TaMo2ReS8 (space group Pmm2) | rev-vdW-DF2 | formation energy -0.94 eV per atom
alpha-Co (space group P63/mmc), (0001)-plane biaxial strain: +1% | MEAM (force field) | volume 11.2 Å³ per atom [experiment: unstrained Co (P63/mmc): volume 11.07 Å³/atom (diffraction)]
SnSiGe2 (space group Cm), biaxially strained by +2% in the (001) plane, cell otherwise fixed | PBE | calculated band gap 0.00 eV
Pb8S2Se3Te3 (space group Pmm2), -1% axial strain in the [001] direction | LDA | energy relative to the unstrained cell 0.901 meV/atom | uniaxial stress, positive in tension -1.011 GPa
SnReSSe3 (space group P3m1) | LDA | density of states within about 0.2 eV of the Fermi level 0.579 states/eV per atom
PbHfTa2Se8 (space group Cm) | AM05 (remark: doubtful: it includes the strain energy of another functional's geometry) | formation energy -0.60 eV per atom
BAlAsSb (space group R3m) | PET-OMat-S (machine-learned potential) | elastic constant C44 44.68 GPa
MgSnN2 (space group Ima2) | PBE | volume 17.4 Å³ per atom
TaSiGe2 (space group P-4m2) | rVV10 | density of states within about 0.2 eV of the Fermi level 0.786 states/eV per atom
ThZr2O6 (space group C2/m) | MACE-MPA-0 (machine-learned potential) (remark: without LO-TO splitting) | highest zone-center phonon frequency 667 cm⁻¹
SnSi11 (space group Cm), -0.75% axial strain in the [001] direction | PBE | hole mass (harmonic mean over directions) 0.212 m_e | energy relative to the unstrained cell 0.538 meV/atom | uniaxial stress, positive in tension -1.084 GPa
SrTiO3 (space group P4mm) | rigid-ion Morse (force field) (remark: doubtful; without LO-TO splitting) | highest zone-center phonon frequency 690 cm⁻¹ [experiment: SrTiO3 (cubic perovskite, Pm-3m): highest zone-centre phonon 544 cm⁻¹ (single crystal, 300 K, infrared ellipsometry)]
AgYS2 (space group R-3m) | PBE (remark: doubtful) | hole mass (harmonic mean over directions) 0.592 m_e
Sr2Pt5Cd5 (space group Amm2) | AM05 | density of states within about 0.4 eV of the Fermi level 0.413 states/eV per atom
MoW3Te8, atomically thin sheet | PBE | hole mass (harmonic mean over directions) 0.467 m_e
demicheleite-(Br) (BiSBr) (space group Pnma) | PET-MAD-S 1.6+D3(BJ) (machine-learned potential) | volume 27.5 Å³ per atom [experiment: volume 26.00 Å³/atom (diffraction)]